DFT results

LaSiPS2 (Cc)
functional: r2SCAN
magnetic moment: 0.00 Bohr magnetons per atom

MgCuP (Pnma)
functional: HSEsol
magnetic moment: 0.00 Bohr magnetons per atom

HfSnO4 (P2_12_12)
functional: r2SCANh
magnetic moment: 0.00 Bohr magnetons per atom

gunningite (ZnSO4·H2O)
functional: r2SCAN
magnetic moment: 0.00 Bohr magnetons per atom

Cs2NaIrF6 (R-3m)
functional: r2SCAN+rVV10
magnetic moment: 0.00 Bohr magnetons per atom

KAlC (P6_3/mmc)
functional: r2SCAN
magnetic moment: 0.00 Bohr magnetons per atom

RbGaH2 (Cmcm)
functional: HSE06
magnetic moment: 0.00 Bohr magnetons per atom

Y4NiSb4 (Immm)
functional: r2SCAN
magnetic moment: 0.00 Bohr magnetons per atom

AlZrBO5 (C2/c)
functional: PBE
magnetic moment: 0.00 Bohr magnetons per atom

Ni7O8 (Fm-3m)
functional: r2SCAN+U
magnetic moment: 0.00 Bohr magnetons per atom

bismuth telluroiodide (P3m1)
functional: PBE
magnetic moment: 0.00 Bohr magnetons per atom

magnesium selenide (P4_2/mnm)
functional: r2SCANh
magnetic moment: 0.00 Bohr magnetons per atom

Be3OF4 (P2/m)
functional: r2SCAN
magnetic moment: 0.00 Bohr magnetons per atom

rhombohedral lanthanum chromite
functional: r2SCAN+U
magnetic moment: 0.00 Bohr magnetons per atom

Na2NiO2 (Cmc2_1)
functional: r2SCAN+rVV10
magnetic moment: 0.00 Bohr magnetons per atom

MnNiSi (P-62m)
functional: r2SCAN+rVV10
remark: the magnetic order is undecided
magnetic moment: 1.09 Bohr magnetons per atom
measured: MnNiSi (Pnma): net moment 0.873 μB/atom